Simulation summary

Crystal	Space group	System	Functional	Remark	Result	experiment
MoPt2-type Pt<sub>2</sub>V	-	-	PET-OMat-S (machine-learned potential)	-	average volume per atom 15 Å3/atom	volume = 14.39 Å³/atom (diffraction)
ordered CdTe<sub>0.75</sub>Se<sub>0.25</sub>	P-43m, cubic	-	r2SCAN meta-GGA	-	mean κ<sub>lat</sub> (T = 300 K) 4.800 W/mK; directionally averaged lattice thermal conductivity at room temperature without isotope scattering 4.853 W/mK	-
O	Cmcm, orthorhombic	-	r2SCAN+D3(BJ)	-	frequency of the lowest Γ-point optical mode (negative values denote imaginary frequencies) 90.05 1/cm	-
GaAl2P2As	P3m1	-1% uniaxial strain along [11-20]	rSCAN	-	E<sub>strain</sub> 0.912 meV atom⁻¹; uniaxial stress σ (positive in tension) -1.361 GPa	-
Ba8Sb3P	Amm2	-	r2SCAN meta-GGA	-	calculated energy band gap 0.0 eV	-
Al5PAs4	R3m	on the lattice of Ga5PAs4	GGA-PBEsol	-	calculated energy band gap 1.3 eV	-
Al<sub>2</sub>In<sub>3</sub>As<sub>3</sub>Sb<sub>2</sub>	R3m, rhombohedral	-	r2SCAN meta-GGA	-	a 4.330 angstrom; lattice constant c 53.20 angstrom; crystal density 4.997 g/cm3; average nearest-neighbor distance 2.606 angstrom	-
CaAgSeCl	R-3m	-	rVV10	-	average volume per atom 25 Å3/atom	-
Zn<sub>2</sub>HgTe<sub>3</sub>	C2, monoclinic	-	GGA-PBEsol	doubtful	low-frequency dielectric constant 24	-
SnZn<sub>3</sub>Mg<sub>3</sub>O<sub>8</sub>	C2/m, monoclinic	-	HSE06 hybrid DFT	doubtful	hole effective mass m<sub>h</sub>* harmonically averaged over directions 0.833 mₑ	-
PdKCsSi<sub>2</sub>	P-6m2, hexagonal	-	r2SCAN meta-GGA	doubtful	hole effective mass m<sub>h</sub>* harmonically averaged over directions 0.655 mₑ	-
half-Heusler PdYSb	-	-	optB86b-vdW	-	calculated direct band gap 1.029 eV	-
AuAg<sub>2</sub>MnS<sub>4</sub>	I-42m, tetragonal	+1% (001) biaxial strain, out-of-plane dimension fixed	r2SCAN meta-GGA	-	DOS within ~0.2 eV of E<sub>F</sub> 0.507 states/eV per atom; spin polarization P close to the Fermi level 49.26 %; max. atomic spin moment m<sub>s</sub> 3.132 Bohr magnetons; E<sub>strain</sub> 1.894 meV atom⁻¹; average in-plane stress (tensile positive) 1.338 GPa	-
PbSi<sub>7</sub>C<sub>2</sub>Ge<sub>6</sub>	Imm2, orthorhombic	-	HSE06 hybrid DFT	-	average volume per atom 19 Å3/atom	-
AlAuNi<sub>2</sub>	P4/mmm, tetragonal	-	SevenNet-0 (machine-learned potential)	-	average volume per atom 13 Å3/atom	-
RbCs<sub>2</sub>AsF<sub>6</sub>	Fm-3m, cubic	+0.8% uniaxial deformation along [110]	r2SCAN meta-GGA	-	average volume per atom 21 Å3/atom	-
Zn<sub>4</sub>BeSe<sub>5</sub>	R3m, rhombohedral	-	GGA-PBEsol	-	elastic Debye temperature θ<sub>D</sub> 294.4 K	-
Ge<sub>5</sub>C	P3m1, trigonal	-	HSE06 hybrid DFT	-	DOS within ~0.2 eV of E<sub>F</sub> 0.068 states/eV per atom	-
BiMg<sub>2</sub>AsO<sub>6</sub>	Cmcm, orthorhombic	-	GGA-PBEsol	-	average volume per atom 13 Å3/atom	-
Zr3ON	R-3	-	HSE06 hybrid DFT	-	calculated energy band gap 0.0 eV	-
ordered Sn<sub>0.2</sub>Si<sub>0.8</sub>C	Imm2, orthorhombic	-	PET-MAD-S 1.6 (machine-learned potential)	-	average volume per atom 11 Å3/atom	-
BaSrCrTaO6	F-43m	at 4 GPa	GGA-PBEsol	not the ground state	frequency of the lowest Γ-point optical mode (negative values denote imaginary frequencies) 70.51 1/cm	-
NbS<sub>2</sub>IBr	P-1, triclinic	-	r2SCAN+D3(BJ)-ATM	-	average volume per atom 27 Å3/atom	-
ordered Cd<sub>0.75</sub>Zn<sub>0.25</sub>Te	Pmm2, orthorhombic	-	DD-RSH-CAM	-	calculated direct band gap 1.847 eV	-